- 3R-NbSe2, freestanding sheet, N = 3 layers: r²SCAN (remark: doubtful: the result may have an error that comes from the set-up or the analysis) vacuum work function 5.73 eV [observed: NbSe2 (P63/mmc): work function 5.9 eV]
- WC-type MoC(11-20) slab, 8.7 Å slab: PBEsol vacuum work function 4.32 eV [observed: MoC (phase not stated): work function 3.8 eV]
- PtPb (P63/mmc), (10-10) surface, 11.4 Å film: PBE vacuum work function 3.97 eV
- titanium niobium oxide TiNbO4 (#65), (100) facet, 6.7 Å slab: PBE vacuum work function 4.68 eV
- hafnium tantalum oxide HfTa2O6 (#139), (100) facet, 7.1 Å slab: revPBE vacuum work function 2.65 eV
- C, freestanding sheet: PBE (remark: doubtful) vacuum work function 4.25 eV
- Co-Ag-Cu compound Co2AgCu4 (#12), (100) facet, 5.3 Å slab: r²SCAN vacuum work function 4.58 eV
- potassium bismuth oxide KBiO3 (#167), (11-20) facet, 12.1 Å slab: PBEsol vacuum work function 6.34 eV
- RuNiSi4 (P4/mmm), (101) surface, 9.5 Å film: PBEsol vacuum work function 5.04 eV
- Ga3AsSb2 (I-4m2), (100) surface, 6.3 Å film: LDA (remark: doubtful) vacuum work function 4.80 eV
- Ru-Rh compound RuRh (#12), (001) facet, 4.1 Å slab: r²SCAN vacuum work function 4.99 eV
- Be3Ni (I4/mmm), (100) surface, 4.7 Å film: r²SCAN vacuum work function 4.66 eV